Calculated properties

ScGa2In3N6 in Cm | PBEsol (remark: without LO-TO splitting) | highest phonon wavenumber at q = 0 (without LO–TO splitting) 644 1/cm
LaPd5 in P6/mmm, on the lattice of LaCo5 | r²SCAN | electronic DOS in a window of about ±0.2 eV centered on the Fermi energy 0.558 states/eV per atom
2H-InCuO2 in P63/mmc, no. 194 | PBEsol | volume per atom 13.7 Å³/atom; vs experimental value: InCuO2 (R-3m): volume 13.60 Å³/atom (diffraction)
Ni2CoMn in Pmm2, no. 25, -4.5% (001) biaxial strain | MEAM (force field) | volume per atom 10.8 Å³/atom
V2Ti3Ge3 in P63/mcm, no. 193, uniaxially strained by +1.6% along [0001] | r²SCAN | electronic DOS in a window of about ±0.4 eV centered on the Fermi energy 0.685 states/eV per atom | strain energy per atom 3.820 meV per atom | stress along the uniaxial loading direction (positive for tension) 5.167 GPa
MoCr2O9 in Cmmm, no. 65 | MS2 (remark: doubtful: it includes the strain energy of another functional's geometry) | ΔEf -1.47 eV/atom
ordered Sc0.5In0.25Al0.25N in Cmmm, no. 65, uniaxially strained by -2% along [100] | LAK (remark: doubtful) | CBM effective mass 0.37 mₑ
HfWTi2Si4 in Pm | PBEsol | ΔEf -0.64 eV/atom
ordered Ba2Mg0.5Cd0.5Sn in R-3m, no. 166 | r²SCAN | ΔEf -0.54 eV/atom
MoS2, two-dimensional crystal | HSE06 | IP 6.32 eV
ordered Ta0.5Nb0.5C in P-3m1, no. 164 | RPBE | electronic DOS in a window of about ±0.4 eV centered on the Fermi energy 0.323 states/eV per atom
NbOSe, two-dimensional crystal | revPBE (remark: doubtful) | E_vac − EF 5.27 eV